First-principles data

PBEsol run on Nb₃CrC₂ in Cm, No. 8, in the Nb₃WC₂ lattice finished: net spin moment = 0.02 μB per atom
PET-OMAD-S (machine-learned potential) run on MgCdZn₈Se₁₀ in P3m1, No. 156, under biaxial strain of +1.5% in the (101̄0) plane finished: strain energy per atom = 3.233 meV per atom, average in-plane normal stress (+ tensile, − compressive) = 1.477 GPa
PBE run on CaMnIrP₂ in I4̄m2, No. 119, in the CaMnCoP₂ lattice finished: DOS within ~0.2 eV of E_F = 0.555 states/eV per atom
PBE run on molybdenum phosphide in Pnma, No. 62 finished: calculated energy gap = 0.00 eV; vs experiment: MoP (P-6m2): band gap = 0 eV (a metal, no gap)
PET-OMat-S+D3(BJ) (machine-learned potential) run on ordered GaTe₀.₅Se₀.₅ in P6̄m2, No. 187 finished: atomic volume = 27.2 Å³/atom
GW (G0W0@PBE) run on zinc blende aluminum antimonide finished: calculated energy gap = 1.64 eV; vs experiment: band gap = 1.65 eV (indirect)
PBE+D3 run on MgZnF4 in I41/amd, at 7.5 GPa finished: calculated energy gap = 4.94 eV
rev-vdW-DF2 run on arsenic pentafluoride in I4/m, No. 87, under biaxial strain of +1% in the (001) plane (remark: doubtful) finished: a-axis lattice constant = 6.508 Å, mean nearest-neighbor separation = 1.775 Å, shortest bond length from F to its first coordination sphere = 1.743 Å
PBEsol run on ordered Sn₀.₇₅Si₀.₂₅O₂ in Immm, No. 71 finished: softest optical mode frequency at q = 0 (negative if unstable) = 98.81 1/cm, one-third of the trace of the high-frequency dielectric tensor = 4.364
MACE-MPA-0 (machine-learned potential) run on Ta2Al3C4 in P63/mmc finished: formation energy = -0.32 eV atom⁻¹
PBEsol run on GeSi3O8 in P2/m finished: a-axis lattice constant = 4.261 Å, lattice parameter b = 2.744 Å, c-axis length = 8.546 Å, density = 4.734 g/cm3, mean nearest-neighbor separation = 1.798 Å, β (conventional cell) = 90.20 degrees
CHGNet 0.3.0+D3(BJ) (machine-learned potential) run on PbSiC2 in R3m, -1% biaxial strain in the (0001) plane finished: strain energy per atom = 1.853 meV per atom, average in-plane normal stress (+ tensile, − compressive) = -2.226 GPa
PBE+D3(BJ) run on HfTaS₃Se in P3m1, No. 156, -2.25% uniaxial strain parallel to [11̄00] finished: DOS within ~0.2 eV of E_F = 0.352 states/eV per atom, strain energy per atom = 4.482 meV per atom, σ (uniaxial, tension positive) = -3.196 GPa
PBEsol run on RbKPtI₆ in F4̄3m, No. 216, +1.5% uniaxial strain parallel to [111] finished: strain energy per atom = 0.482 meV per atom, σ (uniaxial, tension positive) = 0.276 GPa
PBE run on ordered Zr₀.₅Ti₀.₅Si in Pmn2₁, No. 31, under 2.5 GPa pressure finished: a-axis lattice constant = 3.709 Å, lattice parameter b = 6.724 Å, c-axis length = 5.157 Å, density = 5.041 g/cm3, mean nearest-neighbor separation = 2.531 Å, shortest bond length from Si to its first coordination sphere = 2.429 Å
mBJ run on YScAlN3 in Imm2, +3.6% biaxial strain in the (001) plane, other dimensions held (remark: doubtful) finished: electron band mass = 0.43 m_0
LAK run on rhombohedral perovskite potassium niobate, under 2 GPa pressure finished: calculated energy gap = 2.65 eV
r2SCAN run on Ga₂NAs in Cm, No. 8, under biaxial strain of +1% in the (001) plane finished: a-axis lattice constant = 13.52 Å, lattice parameter b = 3.626 Å, c-axis length = 8.520 Å, density = 5.661 g/cm3, mean nearest-neighbor separation = 2.127 Å, shortest bond length from Ga to its first coordination sphere = 1.938 Å
rev-vdW-DF2 run on Ge2BiSbSe5 in R3m, +0.5% biaxial strain in the (0001) plane finished: strain energy per atom = 0.203 meV per atom, average in-plane normal stress (+ tensile, − compressive) = 0.432 GPa
vdW-DF-C09 run on La₂YLuO₆ in Pm, No. 6 (remark: doubtful: it includes the strain energy of another functional's geometry) finished: formation energy = -3.68 eV atom⁻¹
LDA run on Ti4Co7Ge3Si3 in R3m, -3% biaxial strain in the (0001) plane (remark: doubtful: the average over energy may be far from the value at the Fermi level itself, and can even change the other way) finished: DOS within ~0.4 eV of E_F = 0.722 states/eV per atom
PET-OMat-S (machine-learned potential) run on Sn3GeSi in R3m finished: atomic volume = 30.5 Å³/atom
PBE+D3(BJ) run on TaWS₄ in P6̄m2, No. 187, +0.8% uniaxial strain parallel to [112̄0] finished: atomic volume = 18.2 Å³/atom
PET-MAD-S 1.6 (machine-learned potential) run on InGaS2Te in Imm2 (remark: without LO-TO splitting) finished: highest Γ-point phonon frequency = 363 1/cm